Computed values

crystal, symmetry, case, theory, theoretical band-gap energy [eV], lab value
hexagonal dihafnium sulfide (Hf₂S), P6₃/mmc, -, r2SCAN-L, 0.0, -
orthorhombic zinc antimony nitride (Zn₂SbN₃), Cmc2₁, lattice fixed to that of Zn₂PN₃, M08-HX, 5.6, "Zn2SbN3 (alloy, P63mc): band gap = 1.55 eV (film, 4.25 K, near-band-edge photoluminescence)"
AlGa3GeO8, Cm, -, PBEsol, 2.6, -
hexagonal Sc-Ag-Al compound ScAg₂Al₃, P6/mmm, -, HSE06, 0.0, -
triclinic Cs₂Bi₂O₅ (cesium bismuth oxide), P1, -2.25% [100] uniaxial strain, evGW0@r2SCAN, 3.3, -
tetragonal ZrTiTa₂Si₂ (zirconium titanium tantalum silicide), I4mm, -, HSE06, 0.0, -
orthorhombic dicalcium stannate (Ca₂SnO₄), Pnma, -, RS-DDH, 5.3, Ca2SnO4 (Pbam): band gap = 5.05 eV
PtRh, Pmmn, -, rMS-RPBEl, 0.0, -